As measured, Ge1 P4 Rb4 S12 (C2/c) has a volume of 27.35 Å³/atom (293 K, diffraction). At the revPBE+D3 level, Ge1 P4 Rb4 S12 (C2/c) shows a mean atomic volume of 26.5 Å3/atom.
According to vdW-DF2, C15 LaRh2 (Fd-3m) has a magnetic moment of 0.00 μB per atom.
As measured, Ba2 Bi1 In1 S5 (Cmc21) has a band gap of 1.55 eV (UV-vis-NIR optical absorption). At the evGW0 level, Ba2 Bi1 In1 S5 (Cmc2_1) (structure from r2SCAN with the rVV10 vdW correction) shows a theoretical electronic band gap of 2.70 eV.
As measured, SmBiW2O9 (Pnma) has a = 32.38, b = 5.664, c = 3.996 Å (293 K, diffraction, on the paper's own axes). At the LDA level, SmBiW2O9 (Pnma) shows an a-axis lattice constant of 32.197 Å, a unit-cell edge length b of 5.612 Å and a cell length c of 3.909 Å.
At the vdW-DF3-opt2 level, Ce1 P2 S7 Tl2 (P2_1/c) (remark: in its own antiferromagnetic order) shows a magnetic moment of 0.00 μB per atom.
According to PBE+U, half-Heusler titanium cobalt antimonide has a C33 of 260 GPa, a C44 of 70.1 GPa and a C66 of 70.1 GPa.
As measured, Nd2CuO4 (I4/mmm) has a volume of 13.45 Å³/atom (20 K, diffraction). At the LAK level, T′-phase neodymium copper oxide shows a mean atomic volume of 14.1 Å3/atom.
Experimentally, BiTeI (P3m1) has a band gap of 0.38 eV (trigonal layered ambient-pressure phase). According to G0W0 from PBE, BiTeI (P3m1) (on the r2SCAN+rVV10 structure) has a theoretical electronic band gap of 1.71 eV.
At the vdW-DF3-opt2 level, B3 Cd4 O10 Y1 (Cm) shows an a-axis lattice constant of 7.932 Å, a unit-cell edge length b of 15.747 Å, a cell length c of 3.492 Å and a lattice angle β of 99.74 deg.
In the lab, CoTiO3 (R-3) shows a band gap of 2.25 eV. According to r²SCAN0, cobalt metatitanate (CoTiO3) (R-3) has a theoretical electronic band gap of 4.94 eV.
As measured, SnS (Pnma) has a = 3.98, b = 4.33, c = 11.18 Å (orthorhombic layered, on the paper's own axes). According to SCAN, herzenbergite (tin(II) sulfide) has an a-axis lattice constant of 11.227 Å, a unit-cell edge length b of 3.941 Å and a cell length c of 4.549 Å.
In the lab, Be2SiO4 (R-3) shows a volume of 8.82 Å³/atom (diffraction). According to PET-OMATPES (a learned potential that was trained on r²SCAN), at its own relaxed structure and not DFT's, Be2SiO4 (R-3) has a mean atomic volume of 8.8 Å3/atom.
In experiments on MoSi2 (I4/mmm), the volume is 13.42 Å³/atom (diffraction). At the BEEF-vdW level, α-moly disilicide (I4/mmm) shows a mean atomic volume of 13.5 Å3/atom.
As measured, SbTeI (C2/m) has a volume of 34.63 Å³/atom (diffraction). At the AM05 level, SbTeI (C2/m) shows a mean atomic volume of 39.2 Å3/atom.
Experiment gives CrSi (P213) a volume of 12.33 Å³/atom (diffraction). According to r²SCAN, FeSi-type chromium monosilicide has a mean atomic volume of 12.3 Å3/atom.
At the PBEsol level, pyrite iron disulphide shows a spin moment of iron of 0.00 Bohr magnetons.
At the r²SCAN+U, with HSE06's ε∞ level, thulium orthoferrite (TmFeO3) (Pnma) shows a total (electronic + ionic) dielectric constant of 23.8.
Measurements on Cd1 Cs1 Se3 Sm1 (Cmcm) find a band gap of 2.45 eV (single crystal, (001) face). At the HISS level, Cd1 Cs1 Se3 Sm1 (Cmcm) (structure from r2SCAN with the rVV10 vdW correction) (remark: 4f levels left out) shows a theoretical electronic band gap of 3.40 eV.
In the lab, MnCO3 (R-3c) shows a bulk modulus of 114 GPa (rhodochrosite, 300 K). According to revPBE+D3, rhodochrosite (manganese(II) carbonate) (R-3c) (remark: D3 may have made this false) has a bulk modulus B_0 of 100 GPa.
As measured, CaTe (Fm-3m) has a formation enthalpy of -65 kcal/mol (NaCl type, 298 K). According to r²SCAN+D4, NaCl-type calcium monotelluride has a formation enthalpy of -1.94 eV/atom.
According to LDA, La3 Si2 (P4/mbm) has a mean atomic volume of 26.1 Å3/atom.
At the r²SCAN+rVV10 level, A15 V3Ir (Pm-3n) shows a formation enthalpy of -0.56 eV/atom.
According to AM05, monoclinic diboron trisulfide (P2_1/c) (remark: it relaxed far from the starting structure) has a theoretical direct band gap of 2.69 eV.
At the vdW-DF3-opt2 level, TiMn2 (P63/mmc) shows a magnetic moment of 0.00 μB per atom.